Calculated properties

| Compound | Space group | Theory | Atomic volume [Å3/atom] | experimental value |
|---|---|---|---|---|
| orthorhombic Cu$_3$AsTe$_4$ | No. 31 | r²SCAN | 26 | - |
| La5InSe4 | I4/m | r²SCAN | 30 | - |
| monoclinic Ga$_5$AlP$_2$As$_4$ | No. 8 | PET-OMat-S (machine-learned potential) | 23 | - |
| tetragonal CaAu$_2$GaAl | No. 129 | r²SCAN | 20 | - |
| triclinic BaCdSe$_2$O$_8$ | No. 2 | r²SCAN | 15 | - |
| Sr2Rh | Fm-3m | GGA-PBEsol | 31 | - |
| Ba2Lu2O5 | C2/m | SevenNet-l3i5+D3(BJ) (machine-learned potential) | 18 | - |
| monoclinic Y$_4$CoIrPd | No. 10 | HSE | 22 | - |
| monoclinic Bi$_2$In$_2$Sb$_2$Te$_9$ | No. 12 | rVV10 | 34 | - |
| Pt3TeSe3S2 | Cm | r2SCAN+D3(BJ) | 21 | - |
| Sc2Te3 | Fddd | HSE | 30 | volume 29.41 Å³/atom (298 K, diffraction) |
| A15 Fe | Pm-3n | r²SCAN | 12 | Fe (Im-3m): volume 11.76 Å³/atom (298 K, diffraction) |
| rhombohedral Ti$_4$Ru$_3$ | No. 148 | PET-OMat-S (machine-learned potential) | 15 | - |
| AcZnAsO | P4/nmm | MACE-MPA-0 (machine-learned potential) | 20 | - |
| CsRbNbCl4Br2 | I-4m2 | r²SCAN | 31 | - |
| monoclinic Pd$_4$Cd$_4$Bi | No. 12 | MACE-MPA-0 (machine-learned potential) | 19 | - |
| orthorhombic Sn$_2$SiN$_4$ | No. 74 | PET-OMAD-S+D3(BJ) (machine-learned potential) | 11 | - |
| hexagonal KTe | No. 194 | r²SCAN | 42 | volume 42.70 Å³/atom (diffraction) |
| monoclinic Ba$_2$SrIn$_2$P$_4$ | No. 12 | MACE-MPA-0+D3(BJ) (machine-learned potential) | 28 | - |
| orthorhombic HfAu$_4$ | No. 69 | PET-MAD-S 1.6 (machine-learned potential) | 18 | - |
| trigonal Li$_3$AcBi$_2$ | No. 164 | PET-MAD-S 1.6 (machine-learned potential) | 26 | - |
| SrFe2P2 | I4/mmm | MACE-MPA-0 (machine-learned potential) | 16 | - |
| orthorhombic Ta$_2$AlC | No. 63 | r²SCAN | 14 | - |
| monoclinic CoNi$_3$Cu$_{10}$ | No. 5 | GGA-PBEsol | 11 | - |